Simulation summary

Compound	Symmetry	experiment	Method	Remark	Average volume per atom [Å³ per atom]
NbWS4	Pm	-	PBE+D3(BJ)	-	17.8
rhombohedral ordered InSe$_{0.75}$S$_{0.25}$	R3m, no. 160	-	PBE+D3(BJ)	-	28.5
Th3Co3SnPb2	Amm2	-	PBEsol	-	21.0
cubic ordered Al$_{0.75}$Ga$_{0.25}$As	P$\bar{4}$3m, no. 215	-	r2SCAN	-	22.9
orthorhombic ordered Sn$_{0.5}$Ge$_{0.5}$	Pmma, no. 51	-	PBE+D3(BJ)	-	29.3
rhombohedral AsP	R3m, no. 160	-	PW91	-	20.0
monoclinic ordered PtS$_{0.5}$Se$_{1.5}$	Pm, no. 6	-	r2SCAN+D3(BJ)	-	20.4
monoclinic CuInSSe	Cc, no. 9	-	PBE	-	23.6
tetragonal lithium nickel oxide LiNiO$_2$	I4$_1$/amd, no. 141	-	PBE	-	8.4
Na2BiSbSe4	Imma	-	MACE-MPA-0 (machine-learned potential)	-	27.0
orthorhombic ordered Hf$_{0.5}$Zr$_{0.5}$O$_2$	Pban, no. 50	-	PBE	-	11.4
WZrSi2	Pmc21	-	PBEsol	doubtful: it relaxed to a cell whose proportions differ from the given one's by over 8%	15.5
cubic In$_4$PN$_3$	P$\bar{4}$3m, no. 215	-	PBEsol	-	17.7
indium phosphide InP	-	volume = 25.27 Å³/atom (diffraction)	SevenNet-0 (machine-learned potential)	-	26.4
RbKS3	Cmc21	-	MACE-MPA-0+D3(BJ) (machine-learned potential)	-	28.6
SnGe3C4	Pm	-	PBE	-	13.8
Sn2SiGeS8	C2	-	PBE	-	26.9
monoclinic In$_3$GaP$_2$As$_2$	Cm, no. 8	-	PET-OMat-S (machine-learned potential)	-	26.5
NbSiC2	R3m	-	PET-OMAD-S (machine-learned potential)	-	12.2
HfTiZr2O8	C222	-	PBE	-	13.7
triclinic Ga$_5$Sb$_3$PAs	P1, no. 1	-	PBE	-	26.6
rhombohedral ordered Ga$_{0.8}$Al$_{0.2}$P	R3m, no. 160	-	PET-OMAD-S (machine-learned potential)	-	20.2
LiI	Fm-3m	volume = 27.00 Å³/atom (diffraction)	PBE	-	27.2
tetragonal lithium iron arsenide LiFeAs	P4/nmm, no. 129	volume = 14.94 Å³/atom (100 K, diffraction)	SevenNet-l3i5 (machine-learned potential)	doubtful: it relaxed to a cell whose proportions differ from the given one's by over 8%	15.1